Simulation summary

We ran DFT-r2SCAN on orthorhombic CaCl2 in Pnnm and found that its energy required to separate the solid into free neutral atoms is 4.30 eV atom⁻¹. Experimentally, CaCl2 (Pnnm) has a cohesive energy of 296.2 kcal/mol (298 K).
When A15 Nb3Sn in Pm-3n is calculated with r²SCAN+rVV10, the heat of formation is -0.3 eV atom⁻¹. Measurements on NbSn0.3333 (alloy, Pm-3n) find a formation enthalpy of -21.59 kJ/mol (298 K, Knudsen effusion mass spectrometry at high temperature).
When hexagonal Ti₃GeC₂ in #194 is calculated with BEEF-vdW, the elastic stiffness constant C33 is 325 GPa, the elastic stiffness constant C44 is 132 GPa and the elastic stiffness constant C66 is 131 GPa.
We ran BEEF-vdW on B2 ScRu in Pm-3m and found that its mean atomic volume is 17 A^3/atom. As measured, it has a volume of 16.43 Å³/atom (diffraction).
We ran r²SCANh on theta-copper dialuminide and found that its a-axis lattice constant is 6.036 Å and its lattice constant c is 4.731 Å. In experiments on it, a = 6.07, c = 4.89 Å (khatyrkite, X-ray diffraction).
We ran DFT (LDA) on YCrO4 in I41/amd and found that its compression modulus is 150 GPa. Measurements on it find a bulk modulus of 136 GPa (zircon, powder, 300 K, high-pressure XRD).
We ran AM05 on CoPt3 in Pm-3m and found that its heat of formation is 0.0 eV atom⁻¹.
We ran DFT-PBE on SmBiW2O9 in Pnma and found that its a-axis lattice constant is 32.896 Å, its b-axis lattice constant is 5.736 Å and its lattice constant c is 4.029 Å. In experiments on it, a = 32.38, b = 5.664, c = 3.996 Å (293 K, diffraction, on the paper's own axes).
When shandite-type Co₃Sn₂S₂ is calculated with revPBE, the mean atomic volume is 16 A^3/atom. In experiments on it, the volume is 15.54 Å³/atom (diffraction).
We ran r²SCAN, corrected for spin-orbit coupling on monoclinic tantalum tetrachloride in #12 and found that its calculated energy gap is 1.4 eV.
When tellurantimony (antimony telluride) is calculated with r²SCAN-L, the mean atomic volume is 35 A^3/atom. Measurements on it find a volume of 31.97 Å³/atom (302 K, diffraction).
When monoclinic CsBa₂SnS₄Cl in #14 (r2SCAN+rVV10 optimized structure) is calculated with G0W0 from r²SCAN, the calculated energy gap is 4.5 eV. In the lab, CsBa2SnS4Cl (α, monoclinic) shows a band gap of 2.6 eV.
We ran optB86b-vdW on full-Heusler Rh₂MnGe and found that its mean atomic volume is 14 A^3/atom.
We ran r²SCANh on CaCl2-type calcium bromide and found that its calculated energy gap is 5.9 eV.
When hexagonal Pt₂B in #194 is calculated with PET-OMATPES (a learned potential that was trained on r²SCAN), at its own relaxed structure and not DFT's, the mean atomic volume is 13 A^3/atom.
We ran DFT-HSE06 on Ba5(BO3)3F in Pnma (on the r2SCAN structure) and found that its calculated energy gap is 5.7 eV. Experimentally, Ba5(BO3)3F (Pnma) has an optical gap of 5.3 eV (orthorhombic, Sr5(BO3)3F type, single crystal, 300 K, optical absorption).